DFT results

cubic Hf3N4 (I-43d) by r2SCAN meta-GGA -> V/N 10.8 Å^3/atom; vs experiment: volume 10.75 Å³/atom (diffraction)
TmNi₂Al₃ (P6/mmm) by DFT (PBE) -> V/N 15.7 Å^3/atom
LiBaBr₃ (Pm3̄m) by r²SCAN+rVV10 -> V/N 27.0 Å^3/atom
FeCrTeO₆ (P4̄2₁m) by r²SCAN+U -> maximum magnetic moment on an individual atom 4.01 μB, net magnetization 0.00 T, energy gain of the FM state over the most stable alternative spin configuration -52 meV per magnetic atom
alpha-copper indium selenide by r2SCAN meta-GGA -> crystal density 5.68 g/cm^3, decomposition energy (negative if stable) -45 meV atom⁻¹, atomization energy per atom 3.40 eV atom⁻¹; vs experiment: density 5.75 g/cm³, cohesive energy 3.239 eV per atom (heat of atomization)
Ta10Ir3Si3N2 (P-62m) by r2SCAN meta-GGA -> enthalpy of formation -0.73 eV atom⁻¹
BaCl2 (P-62m), start: r²SCAN by GW (G0W0 from r²SCAN) -> calculated VBM–CBM gap 7.33 eV
TeO2 (P62) by r2SCAN meta-GGA -> enthalpy of formation -0.96 eV atom⁻¹; vs experiment: TeO2 (P41212): formation enthalpy -77.69 kcal/mol, or -1.123 eV/atom (298 K)
hexagonal FeInO3 (P63/mmc) by r²SCAN+U -> decomposition energy (negative if stable) 12 meV atom⁻¹
LiLa(CN₂)₂ (C2/c) by r2SCAN meta-GGA -> magnetic moment 0.00 Bohr magnetons per atom
cadmium pyrovanadate (P3̄1m) by r²SCAN+U -> enthalpy of formation -2.04 eV atom⁻¹
Rb₂MoSCl₄ (C2/m) by r²SCAN+U+rVV10 (remark: the magnetic order is undecided) -> magnetic moment 0.00 Bohr magnetons per atom
TlCuAu₄S₃ (Cc) by r²SCAN+rVV10 -> V/N 21.1 Å^3/atom
hexagonal thulium trihydroxide by HSE06 hybrid DFT (remark: 4f levels left out) -> calculated VBM–CBM gap 5.49 eV
CsSbP₂S₆ (P2₁) by DFT (PBE) -> crystal density 2.83 g/cm^3, decomposition energy (negative if stable) -20 meV atom⁻¹, atomization energy per atom 3.38 eV atom⁻¹
Cr(SO₄)(OH) (Cc) by DFT (PBE) -> V/N 10.9 Å^3/atom